Simulation summary

PET-OMat-S+D3(BJ) (machine-learned potential) run on tetragonal Sc4InN5 (space group No. 87) finished: volume = 11.5 Å³/atom
MACE-MPA-0 (machine-learned potential) run on HfZrTi2O8 (space group C222) finished: volume = 13.2 Å³/atom
PBE run on orthorhombic HfZrO4 (space group No. 18) finished: volume = 12.6 Å³/atom
rigid-ion Morse (force field) run on trigonal BaSr2Zr3O9 (space group No. 164) finished: volume = 14.5 Å³/atom
GFN1-xTB (tight binding) run on rhombohedral Sn2Si3Ge5 (space group No. 160), -1.5% (11-20) biaxial strain finished: volume = 24.6 Å³/atom
PET-OMat-S (machine-learned potential) run on trigonal WMoPt3Al7 (space group No. 149) finished: volume = 15.3 Å³/atom
PBEsol run on tetragonal LiNbO3 (space group No. 99) (remark: doubtful: the cells may differ in a second way, such as a distortion that only some of them made, so their differences needn't come from the stated change) finished: volume = 12.4 Å³/atom; vs expt.: LiNbO3 (R3c): volume = 10.55 Å³/atom (diffraction)
PBE run on TiWO4 (space group Cmmm) finished: volume = 11.0 Å³/atom